Computed values

rev-vdW-DF2 predicts that β-pyrochlore RbOs₂O₆ has a volume of 14.6 Å³ per atom. In the lab, it shows a volume of 14.34 Å³/atom (2 K, diffraction).